DFT results

B2 RuAl (space group Pm-3m), -1% biaxial strain in the (001) plane by revPBE → density of states within about 0.2 eV of the Fermi level 0.778 states/eV per atom, mean Fermi velocity 5.617 10⁵ m/s
3C-BaRuO<sub>3</sub>, constrained to the BaFeO<sub>3</sub> lattice by PBEsol → mean distance to the nearest neighbour 2.105 Å, mean distance from the Ru site to its 6 nearest neighbours 1.944 Å
PbO, 2D form by LDA (remark: doubtful: the cell isn't fully relaxed) → lowest optical phonon at the zone centre (negative if imaginary) 83.78 cm⁻¹
15R-ZnS (space group R3m), R3m configuration 2 prior to optimization by r2SCAN+rVV10 (remark: doubtful: it includes the strain energy of another functional's geometry) → energy relative to the R3m (form 1) structure -0.36 meV/atom
monoclinic ordered PtGe<sub>0.25</sub>Si<sub>0.75</sub> (space group P2<sub>1</sub>/m) by SevenNet-0 (machine-learned potential) → formation energy -0.64 eV/atom
YCl<sub>3</sub>, 2D form, biaxial in-plane strain ε = -1.5% by PBE (remark: doubtful) → mean electron effective mass 1.99 m_e
rhombohedral K<sub>2</sub>TlV<sub>3</sub>F<sub>12</sub> (space group R-3m) by PBE+U → largest spin moment on one atom 1.900 μB
InGaSbAs (space group R3m) by PBE+D3(BJ) → formation energy -0.06 eV/atom
tetragonal La<sub>2</sub>ScO<sub>2</sub> (space group I4/mmm) by r²SCAN (remark: doubtful: a missing or small moment may come from starting with too little spin, or none) → volume 27.7 Å³/atom
rhombohedral Pt<sub>4</sub>Na<sub>7</sub>Sb (space group R3) by PET-MAD-S 1.6 (machine-learned potential) → lowest optical phonon at the zone centre (negative if imaginary) 39.80 cm⁻¹
cubic LiCd<sub>3</sub> (space group Pm-3m) by PBEsol → volume 19.3 Å³/atom
trigonal In<sub>3</sub>GaTe<sub>2</sub>Se<sub>2</sub> (space group P3m1), +2% uniaxial deformation along [1-100], cell otherwise fixed by PBE+D3(BJ) (remark: doubtful: the gap is so narrow that the bands may be crossed or inverted) → calculated band gap 0.09 eV
trigonal Co<sub>4</sub>Cu<sub>3</sub>Al<sub>7</sub> (space group P3m1), +0.8% [11-20] uniaxial strain by PBE → volume 13.2 Å³/atom
monoclinic Ba<sub>2</sub>LaNbO<sub>6</sub> (space group C2/m) by r²SCAN → volume 16.2 Å³/atom; vs experiment: volume = 16.10 Å³/atom (diffraction)
hexagonal LaAg<sub>2</sub> (space group P6/mmm), constrained to the LaZn<sub>2</sub> lattice by r²SCAN → lowest optical phonon at the zone centre (negative if imaginary) 69.49 cm⁻¹
FeSe (space group P63/mmc) by rev-vdW-DF2 → density of states within about 0.2 eV of the Fermi level 1.106 states/eV per atom, mean Fermi velocity 2.608 10⁵ m/s, spin polarisation near the Fermi level -38.79 %, largest spin moment on one atom 1.880 μB, Drude plasma energy (mean over directions) 4.728 eV, Drude plasma energy (in the basal plane) 4.256 eV; vs experiment: FeSe (P4/nmm): plasma energy = 1.36 eV (film, in the basal plane, 300 K, infrared conductivity)
monoclinic PdAuSn<sub>6</sub>Bi<sub>2</sub> (space group C2) by PBEsol → formation energy -0.17 eV/atom
ordered Sn<sub>0.5</sub>Ge<sub>0.5</sub>Se, 2D form, uniaxial Δa/a<sub>0</sub> = +2% at fixed transverse dimensions, with a the shortest lattice vector by MACE-MPA-0 (machine-learned potential) → energy relative to the unstrained cell 2.177 meV/atom, uniaxial stress, positive in tension 0.755 N/m
NbReS2Se2 (space group R3m) by LDA (remark: doubtful: the average over energy may be far from the value at the Fermi level itself, and can even change the other way) → density of states within about 0.2 eV of the Fermi level 0.654 states/eV per atom
Nb7Ni6 (space group R-3m) by PBE → density of states within about 0.4 eV of the Fermi level 1.046 states/eV per atom
Ga4N3P (space group P3m1), -4.5% biaxial strain in the (10-10) plane by PBE → lattice constant c 10.70 Å, density 5.627 g/cm³, mean distance to the nearest neighbour 1.970 Å, shortest distance from P to its first shell of neighbours 2.192 Å, longest distance from P to its first shell of neighbours 2.296 Å, strain normal to the (10-10) plane 3.245 %
Sr2ZrRuO6 (space group I4/m) by r²SCAN (remark: doubtful: the average over energy may be far from the value at the Fermi level itself, and can even change the other way) → density of states within about 0.2 eV of the Fermi level 0.277 states/eV per atom
orthorhombic Ta<sub>2</sub>CuAl (space group Pmmm) by PBEsol (remark: doubtful) → mean Fermi velocity 3.734 10⁵ m/s
rhombohedral AgCrS<sub>2</sub> (space group R3m) by PBE (remark: without LO-TO splitting) → highest zone-center phonon frequency 371 cm-1